DFT results

At the HSEsol level, Cr incorporated on the Sn sublattice (Cr_Sn) in a sheet of tungsten tin sulfide WSnS4 (1 of 6 replaced) shows an E_vac − EF of 6.06 eV. According to PBEsol, a neutral B-on-As antisite (site 2 of 2) in B3N2As [P3m1] (48-atom cell, from the pure elements) (remark: doubtful) has a formation energy E_f of -3.37 eV. At the TM level, orthorhombic Sr2Li4AsPH2 [Amm2] shows a volume of 16.2 Å3/atom. At the SevenNet-0 (machine-learned potential) level, tetragonal intermetallic SrCo2Ga2 [I4/mmm] shows a frequency of the lowest Γ-point optical mode (negative values denote imaginary frequencies) of 66.27 cm^-1. At the r²SCAN level, Ti incorporated on the Ta sublattice (Ti_Ta) (site 1 of 2) in monoclinic tantalum molybdenum aluminum nitride Ta2MoAlN2 [P21/m] (1 of 8 replaced) shows a D(E) averaged from about 0.4 eV below to about 0.4 eV above EF of 0.343 states/eV per atom. At the HSE06 level, Ge incorporated on the Ga sublattice (Ge_Ga) in orthorhombic intermetallic Sc2Pt2Ga [Immm] (1 of 6 replaced) shows a D(E) averaged from about 0.4 eV below to about 0.4 eV above EF of 0.442 states/eV per atom. At the HSE06 level, tetragonal intermetallic TaNi2Al3 [P4/mmm] shows a D(E) averaged from about 0.2 eV below to about 0.2 eV above EF of 0.277 states/eV per atom. According to r²SCAN, a neutral Rh-on-Mo antisite (Rh_Mo) in orthorhombic intermetallic WMoRh2 [Pmm2] (cell size N_atoms = 32) has a D(E) averaged from about 0.4 eV below to about 0.4 eV above EF of 0.695 states/eV per atom. At the HSE06+D3(BJ) level, monoclinic magnesium vanadium chloride MgV2Cl6 [C2/m] (remark: not the ground state) shows a net magnetic moment μ of 0.67 μB per atom. According to HISS, the (100) orthorhombic GaInSSe surface [Pmn21] (slab thickness = 5.8 Å) has a computed Eg^dir of 1.446 eV. According to HSE06, the (11-20) trigonal lanthanum gallium germanide LaGa2Ge2 surface [P-3m1] (slab thickness = 4.4 Å) has a computed bandgap of 0.00 eV. At the r²SCAN level, WSe3 [P21/m] shows a D(E) averaged from about 0.4 eV below to about 0.4 eV above EF of 0.352 states/eV per atom. At the HSE06 level, the (100) monoclinic silver antimony sulfide surface [P2/c] (slab thickness = 9.8 Å) shows a computed bandgap of 1.79 eV. Experimentally, bulk AgSbS2 (miargyrite, monoclinic, Cc) has a band gap of 1.72 eV (powder, diffuse reflectance spectroscopy). At the r2SCAN+SOC level, a neutral W vacancy in V3W [P4/mmm] (32-atom cell, W-rich) shows a formation energy E_f of 3.39 eV. At the HSE06 level, the (101) surface of Au2SiTe4 [I-42m] (10.4 Å film) shows a computed bandgap of 0.00 eV. According to PBEsol, the (101) tetragonal lanthanum tantalate surface [I41/a] (slab thickness = 4.9 Å) has a computed Eg^dir of 4.280 eV. According to HSE06, In substituting for Mg in MgBeSn2P4 [I-4] (1 in 4) has a computed largest spacing between adjacent energy levels near the Fermi level of 1.714 eV and a computed energy gap between occupied and unoccupied states of 0.000 eV. At the optB88-vdW level, Hf3P [I-4] shows a D(E) averaged from about 0.4 eV below to about 0.4 eV above EF of 0.713 states/eV per atom. According to HSE06, Fe incorporated on the Ni sublattice (Fe_Ni) in hexagonal yttrium nickel phosphide YNiP [P63/mmc] (1 of 12 replaced) has a D(E) averaged from about 0.4 eV below to about 0.4 eV above EF of 0.324 states/eV per atom, a near-EF spin polarization of -13.11 %, a total spin magnetic moment of the cell of 2.041 Bohr magnetons and a maximum site-projected spin moment of 2.970 Bohr magnetons. At the WC level, the (100) surface of Ca2CdAsSb [Cmc21] (4.4 Å film) shows an ionization potential of 3.41 eV. According to mBEEF, Si incorporated on the Ga sublattice (Si_Ga) in orthorhombic scandium gallium aluminum nitride ScGaAl2N4 [Cmmm] (1 of 4 replaced) (remark: doubtful) has a computed largest spacing between adjacent energy levels near the Fermi level of 2.274 eV. According to HSE12s, tetragonal KHBr2 [I4/mcm] has a computed largest spacing between adjacent energy levels near the Fermi level of 5.629 eV and a computed energy gap between occupied and unoccupied states of 5.629 eV. According to r²SCAN, the (001) monoclinic aluminum niobate surface [P2/c] (slab thickness = 12.2 Å) has a surface energy per unit area of 1.57 J m-2. At the r2SCAN+rVV10 level, orthorhombic magnesium cadmium zinc oxide Mg6CdZnO8 [Cmmm] shows a computed largest spacing between adjacent energy levels near the Fermi level of 2.544 eV and a computed energy gap between occupied and unoccupied states of 2.544 eV.